Computed values

formula	space group	method	result	observed
La2CuSbS5	Ima2	GW (G₀W₀@r²SCAN)	calculated lowest direct bandgap 2.51 eV; quasi-particle pole strength at the valence band top 0.73; Z(CBM) 0.78; calculated band gap in the presence of spin-orbit coupling 2.38 eV; calculated smallest direct gap including spin–orbit coupling (SOC) 2.44 eV	band gap = 2.06 eV
AgAlS2(101)/MgSiAs2(101), lattice match 2	-	r²SCAN+rVV10	interfacial work of separation 0.99 J/m2; potential energy step across the interfacial dipole layer 0.79 eV	-